First-principles data

HfAlLaO₅ (No. 15) by DD-r²SCANH => calculated minimum direct band gap 6.186 eV, 50th-percentile optical transition energy 11.81 eV
ordered AlAs₀.₇₅Sb₀.₂₅ (No. 160), uniaxial [0001] strain of +2%, laterally clamped by HSE06 => calculated minimum direct band gap 1.341 eV, m_h* (harmonic average over directions) 0.267 mₑ, energy difference ΔE with respect to the unstrained lattice 4.165 meV per atom, uniaxial tensile stress (negative in compression) 2.736 GPa
Ba₂Ca₂AsBiS (No. 107) by HSE03 => calculated minimum direct band gap 0.871 eV
TeI4 (I41/amd) by r²SCAN+D3(BJ) => calculated minimum direct band gap 1.844 eV
Ga₂BeTe₄ (No. 82) by RS-DDH => calculated minimum direct band gap 1.750 eV
SiCl4 (I-43m), at 0.5 GPa by HSE06+D3 => calculated minimum direct band gap 7.564 eV, m_h* (harmonic average over directions) 2.100 mₑ, 50th-percentile optical transition energy 12.06 eV
ordered Al₀.₅Ga₀.₅N (No. 156), uniaxial [0001] strain of +2.4%, laterally clamped by HSE06@PBE => calculated minimum direct band gap 3.914 eV
Hg₃Mg₃Se₄Te₂ (No. 156), under an applied pressure of 1 GPa by HSE06 => calculated minimum direct band gap 0.399 eV
LuRbO₂ (No. 166) by PBEsol0 => calculated minimum direct band gap 5.905 eV
ZnMg₂As₂ (No. 72) by HSE06 => calculated minimum direct band gap 0.388 eV
SiNH₆F (No. 160) by r²SCAN+D3(BJ) => calculated minimum direct band gap 5.512 eV
brownmillerite In₂Sr₂O₅, uniaxial [010] strain of -1.5%, laterally clamped by HSE06 => calculated minimum direct band gap 2.375 eV, energy difference ΔE with respect to the unstrained lattice 2.291 meV per atom, uniaxial tensile stress (negative in compression) -2.873 GPa
CBr₄N₂S₃ (No. 33), under an applied pressure of 3 GPa by r²SCAN+D4 => calculated minimum direct band gap 1.393 eV
ordered ZnSe₀.₂Te₀.₈ (No. 119) by CAM-B3LYP => calculated minimum direct band gap 4.414 eV, Hill shear modulus 28.40 GPa, Young's modulus (Voigt–Reuss–Hill average) 72.14 GPa, single-crystal elastic constant C11 96.18 GPa, single-crystal elastic constant C12 21.32 GPa, single-crystal elastic constant C13 39.67 GPa
AuCsSe₂ (No. 127) by AK13 => calculated minimum direct band gap 1.877 eV
CuAg₃S₂ (No. 88), biaxially strained by +1.6% in the (001) plane, cell otherwise fixed by HSE06 => calculated minimum direct band gap 2.045 eV, 50th-percentile optical transition energy 5.001 eV [experiment: unstrained CuAg3S2 (room-temperature tetragonal, I41/amd): band gap = 1.05 eV (powder, 300 K, diffuse reflectance)]
ordered Cs₂Rb₂Zn₀.₅Hg₀.₅Bi₂ (No. 12), under an applied pressure of 1.5 GPa by DD-RSH-CAM => calculated minimum direct band gap 1.530 eV
bismuth sulphide (No. 11) by PBEsol0 => calculated minimum direct band gap 2.446 eV, 50th-percentile optical transition energy 4.676 eV [experiment: Bi2S3 (Pnma): smallest direct gap = 1.7 eV (electrodeposited film)]
Mo₂AgLuO₈ (No. 164), under an applied pressure of 5 GPa by rev-vdW-DF2 => calculated minimum direct band gap 3.133 eV [experiment: Mo2AgLuO8 (scheelite-type, I41/a) at ambient pressure: band gap = 3.08 eV]
SnBrI (No. 62), biaxially strained by +1.5% in the (001) plane, cell otherwise fixed by DD-PBE0 => calculated minimum direct band gap 3.246 eV
ScCs₂I₅ (No. 123), uniaxial [001] strain of +1.5%, laterally clamped by LAK => calculated minimum direct band gap 2.269 eV
ordered Cd₀.₅Hg₀.₅S₀.₅Se₀.₅ (No. 46), biaxially strained by +2% in the (001) plane by r2SCAN => calculated minimum direct band gap 0.208 eV
TiSeS₄ (No. 10), biaxially strained by -1.2% in the (100) plane by r²SCAN0 => calculated minimum direct band gap 1.727 eV, 50th-percentile optical transition energy 3.894 eV
Ba₄AsTe₂I (No. 139) by HSE06 => calculated minimum direct band gap 1.473 eV, m_h* (harmonic average over directions) 0.541 mₑ